DFT results

formula	space group	system	observed	theory	remark	result
As4BeGe2Zn	Pc	-	-	DFT-HSE06	-	calculated energy band gap 1.23 eV
AgGaO2	P-4m2	-	AgGaO2 (3-layer polytype, R-3m): bulk modulus = 169 GPa (powder, synchrotron XRD to 9.7 GPa)	DFT-r2SCAN	-	bulk modulus B 120 GPa
CdCu12Ge5PoSe24Zn5	C2	-	-	DFT-HSE06	-	calculated energy band gap 0.97 eV
Be2CuGaTe4	I-42m	-	-	r²SCAN+rVV10	-	calculated density 5.58 g/cm^3; energy above the lowest-energy combination of other phases 18 meV per atom; energy of cohesion 3.49 eV/atom
Ca4Cu3Ga	Pmc21	-	-	DFT-r2SCAN	-	calculated density 3.57 g/cm^3; energy above the lowest-energy combination of other phases 21 meV per atom; energy of cohesion 3.06 eV/atom; N(EF) 0.62 per eV per atom
Mg8N40RhTi31	P4/m	neutral nitrogen monovacancy, N-rich	-	DFT-r2SCAN	-	formation energy E_f -0.15 eV
AgO3Sb	F-43m	-	AgO3Sb (phase not stated): band gap = 2.3 eV	DFT-HSE06	-	calculated energy band gap 1.90 eV
LiNi2Pr2 (010) surface	Cmmm	-	-	RPBE	-	DFT-RPBE adsorption energy Ead of molecularly adsorbed N2 -0.68 eV
C17Si15	P-42m	-	-	DFT-r2SCAN	-	G-modulus 209 GPa; Young modulus 483 GPa
Al4Cu9Sr (102) surface	I4/mcm	-	-	DFT-r2SCAN	-	E_surf 1.46 J/m2
Na2O4Zn3 (010) surface	C2/c	-	-	DFT-r2SCAN	-	E_surf 0.74 J/m2
CrNi15O32Si7Tl	Cm	-	-	r²SCAN+U	-	bulk modulus B 211 GPa
CaFe15InSi15O48	P1	-	-	r²SCAN+U	-	ΔEf -2.47 eV/atom
CuSb (10-11) surface	P63/mmc	-	-	DFT-r2SCAN	-	E_surf 0.61 J/m2
ScRhTe	P63mc	-	-	DFT-r2SCAN	-	calculated density 7.01 g/cm^3; energy above the lowest-energy combination of other phases 290 meV per atom; energy of cohesion 4.82 eV/atom; N(EF) 0.31 per eV per atom
In3LuO6	I212121	-	-	DFT-r2SCAN	-	calculated density 7.65 g/cm^3; energy above the lowest-energy combination of other phases 18 meV per atom; energy of cohesion 5.16 eV/atom
MnO16Ti7	P-1	-	-	DFT-r2SCAN	-	bulk modulus B 232 GPa
BeO2Zn	Pca21	interstitial gold atom	-	a hydrogen-like model (on r²SCAN's band mass)	a hydrogen-like estimate	donor CTL below the CB minimum 0.08 eV
Hf2In2N	P-3m1	-	-	r²SCAN+rVV10	-	calculated density 11.11 g/cm^3; energy above the lowest-energy combination of other phases 129 meV per atom; energy of cohesion 5.54 eV/atom; N(EF) 0.50 per eV per atom
Ac3O6Th	Ia-3	-	-	DFT-r2SCAN	-	atomic volume 20.0 Å³ per atom
O5Rb2Ti2	C2/m	-	-	DFT-r2SCAN	-	ΔEf -2.87 eV/atom
ScMo(PO4)3	R-3	-	-	DFT-r2SCAN	-	ΔEf -2.53 eV/atom
Li2MnO5Sc2	C2/m	-	-	r²SCAN+U	-	maximum local magnetic moment 4.16 μ_B; magnetization 0.00 T; ferromagnetic stabilization energy relative to the lowest competing magnetic order -26 meV per magnetic atom
CuS3Ta	Pnma	-	-	DFT-r2SCAN	-	calculated density 5.68 g/cm^3; energy above the lowest-energy combination of other phases -42 meV per atom; energy of cohesion 5.06 eV/atom
Sc3C2	Fddd	-	-	DFT-PBEsol	-	bulk modulus B 105 GPa
B3S6Sb	P-1	gap: HSE06, wavelength: 589, thickness: 500	-	r²SCAN with spin-orbit coupling, by independent particles and with the shift to HSE06's gap	-	difference in optical absorption threshold between polarizations including spin-orbit interaction 0.10 eV; optical absorption coefficient at 589 nm including spin-orbit coupling 0 per μm; maximum theoretical photovoltaic efficiency of a 500 nm thick absorber layer including spin-orbit coupling 2.5 %; high-frequency dielectric constant in the independent-particle approximation with spin-orbit coupling 5.08; Abbe number νd with spin-orbit interaction included 10.9
Hf2CN	I41/amd	-	-	DFT-r2SCAN	-	net spin moment 0.00 μ_B/atom
B12Ta3V2	P6/mmm	-	-	DFT-r2SCAN	-	atomic volume 8.4 Å³ per atom
Li2Zr3N4	P3m1	-	-	DFT-r2SCAN	-	calculated density 5.68 g/cm^3; energy above the lowest-energy combination of other phases 122 meV per atom; energy of cohesion 5.85 eV/atom; N(EF) 0.17 per eV per atom
F4InTl	P21/m	-	-	r²SCAN+rVV10	-	STH binding energy 1.18 eV; hole polaron level depth (ε_pol − E_VBM) 2.57 eV
Ba6Cu4InO10S4Sc3 (115) surface	Amm2	-	-	DFT-r2SCAN	perhaps lowered by a distortion	E_surf 0.79 J/m2
CsHfTa16Bi2	P4mm	-	-	r²SCAN+rVV10	-	calculated density 14.87 g/cm^3; energy above the lowest-energy combination of other phases 65 meV per atom; energy of cohesion 7.32 eV/atom; N(EF) 1.06 per eV per atom